{"formula": "YPt5Sb", "sg": "P4/mmm", "xc": "r2SCAN meta-GGA", "bulk modulus [GPa]": 180}
{"formula": "La3FeO7", "sg": "Cmcm", "xc": "r2SCAN+U", "bulk modulus [GPa]": 115}
{"formula": "rock-salt PbSe", "xc": "r2SCAN+rVV10", "bulk modulus [GPa]": 55, "experimental value": "bulk modulus 47.9 GPa (rock salt, 298 K, high-pressure neutron powder diffraction)"}
{"formula": "Ba2SrUO6", "sg": "P2_1/c", "xc": "r2SCAN meta-GGA", "bulk modulus [GPa]": 98}